First-principles data

crystal & space group & system & theory & result & experimental value \\
\hline
m-HfO$_2$ & - & - & GGA-PBE & unit-cell edge length a 5.141 Å; b-axis lattice constant 5.190 Å; lattice constant c 5.325 Å & a = 5.116, b = 5.172, c = 5.295 Å (on the paper's own axes) \\
Pt3PdSi4 & Pm & Ni substituting for Pt (site 3 of 3), under +1% of biaxial strain in the (010) plane (on the ordered crystal's own axes), 16.7% Ni & GGA-PBEsol & unit-cell edge length a 5.631 Å; b-axis lattice constant 3.458 Å; lattice constant c 6.018 Å; ⟨d$_{NN}$⟩ (dopant site, 10-fold coordination) 2.600 Å; volume change per atom -1.862 % & - \\
HgPbO$_3$ & R$\bar{3}$c & - & GGA-PBEsol & unit-cell edge length a 5.809 Å; lattice constant c 14.49 Å & - \\
Hf$_5$ZrTiN$_7$ & Cm & - & r²SCAN & unit-cell edge length a 5.512 Å; b-axis lattice constant 3.183 Å; lattice constant c 18.25 Å & - \\
ordered CsCl$_{0.5}$Br$_{0.5}$ & R$\bar{3}$m & - & GGA-PBE & unit-cell edge length a 5.110 Å; lattice constant c 25.09 Å & - \\
Li3OCl & Pm-3m & Se substituting for Cl, 1 in 8 & GGA-PBEsol & unit-cell edge length a 3.854 Å; ⟨d$_{NN}$⟩ (dopant site, 12-fold coordination) 2.698 Å; volume change per atom 0.973 % & - \\
CdZn3S3Se & P3m1 & Mg substituting for Zn (next to 4 S), under +3% of biaxial strain in the (0001) plane (on the ordered crystal's own axes), 1 in 12 & GGA-PBEsol & unit-cell edge length a 4.026 Å; lattice constant c 12.71 Å; ⟨d$_{NN}$⟩ (dopant site, 4-fold coordination) 2.474 Å; volume change per atom 0.421 % & - \\
ordered Cs$_{0.5}$Rb$_{0.5}$Br & P4/mmm & - & GGA-PBE & unit-cell edge length a 4.291 Å; lattice constant c 8.603 Å; mass density 3.964 g/cm^3; nearest-neighbor distance averaged over all atoms 3.697 Å; average nearest-neighbor distance around Cs (CN = 8) 3.767 Å & - \\
2H delafossite AgAlO$_2$ & - & mercury dopant on an aluminum site, +1% equibiaxial strain parallel to (0001), Hg doping level 25% & GGA-PBEsol & unit-cell edge length a 2.911 Å; lattice constant c 12.64 Å; ⟨d$_{NN}$⟩ (dopant site, 6-fold coordination) 2.282 Å; volume change per atom 4.061 % & - \\
HfMoFe$_2$Sb$_2$ & R3m & - & GGA-PBEsol & unit-cell edge length a 4.187 Å; lattice constant c 20.34 Å & - \\
NbW$_2$Mo$_2$ & I4mm & - & GGA-PBE & unit-cell edge length a 3.189 Å; lattice constant c 16.03 Å & - \\
Pb$_7$S$_6$Se & C2/m & - & r²SCAN & unit-cell edge length a 18.51 Å; b-axis lattice constant 4.245 Å; lattice constant c 10.40 Å; mass density 7.550 g/cm^3; nearest-neighbor distance averaged over all atoms 2.986 Å; conventional unit-cell parameter β 112.0 degrees & - \\
CdInAlO$_4$ & Imma & phosphorus dopant on an oxygen site (next to 1 Al, 1 Cd and 2 In), 1/16 substitution & r²SCAN & unit-cell edge length a 6.011 Å; b-axis lattice constant 6.424 Å; lattice constant c 9.164 Å; ⟨d$_{NN}$⟩ (dopant site, 4-fold coordination) 2.413 Å; volume change per atom 3.995 % & - \\
Mg$_6$ZnO$_7$ & R$\bar{3}$m & - & GGA-PBEsol & unit-cell edge length a 2.985 Å; lattice constant c 51.11 Å & - \\
PbSn3O4 & Pmm2 & - & PBE+D3(BJ) & unit-cell edge length a 3.893 Å; b-axis lattice constant 7.732 Å; lattice constant c 4.833 Å; mass density 7.160 g/cm^3; nearest-neighbor distance averaged over all atoms 2.234 Å; average layer spacing d$_{avg}$ 4.833 Å & - \\
Mo$_3$B$_2$ & P4/mbm & - & GGA-PBE & unit-cell edge length a 6.020 Å; lattice constant c 3.158 Å & a = 6, c = 3.1 Å (tetragonal) \\
Mg2Zn2S3Se & P3m1 & Sb substituting for Se, 1 in 4 & GGA-PBEsol & unit-cell edge length a 3.944 Å; lattice constant c 13.04 Å; ⟨d$_{NN}$⟩ (dopant site, 4-fold coordination) 2.552 Å; volume change per atom 1.416 % & - \\
LuLaB$_8$ & Pmc2$_1$ & - & GGA-PBEsol & unit-cell edge length a 4.049 Å; b-axis lattice constant 7.124 Å; lattice constant c 7.128 Å; mass density 6.467 g/cm^3; nearest-neighbor distance averaged over all atoms 1.905 Å; average nearest-neighbor distance around La (CN = 18) 2.852 Å & - \\
In$_3$P$_2$As & Cm & ruthenium dopant on an indium site (site 4 of 6), 5.56% Ru doping & r²SCAN & unit-cell edge length a 15.54 Å; b-axis lattice constant 4.199 Å; lattice constant c 10.01 Å; ⟨d$_{NN}$⟩ (dopant site, 4-fold coordination) 2.312 Å; volume change per atom -1.624 % & - \\
HfGeO4 & Cmmm & - & GGA-PBEsol & unit-cell edge length a 6.535 Å; b-axis lattice constant 6.652 Å; lattice constant c 3.050 Å & - \\
ordered Ta$_{0.5}$Nb$_{0.5}$C & C2/m & - & GGA-PBEsol & unit-cell edge length a 9.942 Å; b-axis lattice constant 4.434 Å; lattice constant c 6.293 Å; mass density 11.28 g/cm^3; nearest-neighbor distance averaged over all atoms 2.209 Å; conventional unit-cell parameter β 108.4 degrees & - \\
cementite-type Pd$_3$P & - & - & GGA-PBEsol & unit-cell edge length a 6.001 Å; b-axis lattice constant 7.406 Å; lattice constant c 5.152 Å; mass density 10.16 g/cm^3; nearest-neighbor distance averaged over all atoms 2.317 Å; minimum interatomic distance 2.305 Å & a = 5.971, b = 7.445, c = 5.166 Å (diffraction, on the paper's own axes), density = 10.275 g/cm³ (x-ray) \\
ordered Ta$_{0.5}$Nb$_{1.5}$C & P3m1 & - & GGA-PBE & unit-cell edge length a 3.132 Å; lattice constant c 9.959 Å & - \\
CuPt-ordered InGaAs2 & R3m & Sn substituting for Ga, under +0.8% of biaxial strain in the (0001) plane ({111} on the underlying cubic axes), 1 in 7 & GGA-PBE & unit-cell edge length a 4.257 Å; lattice constant c 20.86 Å; ⟨d$_{NN}$⟩ (dopant site, 4-fold coordination) 2.715 Å; volume change per atom 0.946 % & - \\